First-principles data

PdNiGe2 [Pmn21], (100) surface, 5.3 Å film by DFT-PBEsol -> electronic density of states near the Fermi level (within about 0.4 eV) 0.476 states/eV per atom
AuGaAl [R-3m], substitutional Pt impurity at the Au site, 1/8 substitution by DFT-PBEsol -> electronic density of states near the Fermi level (within about 0.4 eV) 0.285 states/eV per atom
ordered Sn<sub>0.25</sub>Si<sub>0.75</sub>C [P-43m] by PET-OMAD-S (machine-learned potential) -> bulk modulus 191 GPa
ordered GaAs<sub>0.8</sub>Sb<sub>0.2</sub> [R3m] by MACE-MPA-0 (machine-learned potential) -> bulk modulus 56 GPa
fluorite-type CoSi<sub>2</sub>(111) [Fm-3m], 18.4 Å thick by DFT-PBE (remark: doubtful: the run may have ended in a false, metastable or unconverged electronic or spin state) -> work function φ 5.2 eV; vs lab value: CoSi2 (Fm-3m): work function 4.77 eV (photoemission in ultrahigh vacuum)
Sr<sub>2</sub>LaTaAs<sub>4</sub>(100) [C2/m], 14.3 Å thick by DFT (r2SCAN) (remark: doubtful) -> electronic density of states near the Fermi level (within about 0.2 eV) 0.253 states/eV per atom
HfZrCl8 [P-1] by PBE+D3(BJ) -> atomic volume 27 A^3/atom
HfSiTe [P4/nmm], neutral vacant Hf site, 24-site supercell by r²SCAN+D3(BJ) -> mean radial shift ⟨Δr⟩ of the defect's first neighbours (negative if inward) -0.025 Å, maximum host-atom displacement Δr<sub>max</sub> 0.069 Å
quartz (SiO<sub>2</sub>) [P3<sub>2</sub>21], (0001) facet, 11.0 Å thick by DFT (LDA) (remark: doubtful: it includes the strain energy of another functional's geometry) -> surface formation energy 2.5 J m⁻²; vs lab value: SiO2 (quartz, P3121): mean surface energy 0.78 J/m² (powder)
Na<sub>6</sub>ZnSe<sub>2</sub>S<sub>2</sub> [Cmc2<sub>1</sub>] by r²SCAN+D3(BJ) -> calculated energy gap 2.4 eV
Cd4Mg4Se3Te5 [Pm] by PW91 -> calculated energy gap 1.1 eV
Li2FCl [P3m1], (11-20) surface, 14.2 Å film by DFT-PBE -> electron affinity 1.9 eV
In2TaVO8 [Amm2] by AM05 (remark: doubtful: it includes the strain energy of another functional's geometry) -> ΔH<sub>f</sub> -2.1 eV per atom
ZrCuSiAs [P4/nmm], Ga substituting for Si, 12.5% Ga by DFT-PBEsol -> a-axis length 3.649 Å, cell length c 9.483 Å, ⟨d⟩ from the doped site to its 8 NNs 2.716 Å, ΔV/V (per-atom volumes) 0.225 %
MoMn [Cmmm], (010) surface, 12.7 Å film by WC (remark: doubtful) -> calculated energy gap 0.0 eV
RbC<sub>8</sub>(10-10) [P6/mmm], 8.6 Å thick by PET-OMat-S (machine-learned potential) -> surface formation energy 2.5 J m⁻²